First-principles data

(0001)-oriented trigonal TiNbC surface in P3m1, trigonal by r²SCAN -> surface energy per unit area 2.1 J m⁻²
(1 0 1)-oriented L10 NiPt surface in P4/mmm, tetragonal by RPBE -> RPBE adsorption energy of H -0.33 eV
orthorhombic lead monosulfide (PbS) in Cmcm, orthorhombic by HSE06+D3 -> calculated Eg (direct) 1.61 eV, D_calc 8.08 g/cm^3, energy above the lowest-energy combination of other phases 15 meV/atom [experiment: PbS (galena, Fm-3m): density = 7.6 g/cm³; PbS (rocksalt, Fm-3m): smallest direct gap = 0.41 eV (300 K)]
(1 0 0)-oriented L10 CuAu surface by r²SCAN -> vacuum work function 4.7 eV
rhombohedral ZnIn2GeO6 in R3, rhombohedral by r²SCAN -> modulus of rigidity (G) 65 GPa, Young's modulus of elasticity 169 GPa
rock-salt yttrium monosulphide in Fm-3m, cubic by r2SCAN+rVV10 -> mean atomic volume 21 Å³ per atom [experiment: volume = 20.65 Å³/atom (diffraction)]
Na5H7Se4O18 in P-1 by r²SCAN -> calculated Eg (direct) 4.40 eV
benitoite (BaTiSi3O9) by r²SCAN -> mean atomic volume 13 Å³ per atom [experiment: volume = 13.31 Å³/atom (diffraction)]
orthorhombic RbGd2CuSe4 in Cmcm, orthorhombic by r²SCAN -> magnetic moment 0.0 μB/atom
Pb2Bi2Se5 in P-3m1, start: r²SCAN by GW (G0W0 from r2SCAN) -> calculated band gap Eg 0.8 eV
orthorhombic Ba2Si5N8 in Pmn2_1, orthorhombic by an estimate of Ce³⁺'s light (r2SCAN+U ΔSCF and a learned potential's force constants) -> estimated Stokes shift of the Ce³⁺ emission 0.17 eV, predicted full width at half maximum of each of the two Ce³⁺ emission sub-bands at 300 K 172 meV
triclinic Zr7Ta8VC16 in P-1, triclinic by r²SCAN -> mean atomic volume 12 Å³ per atom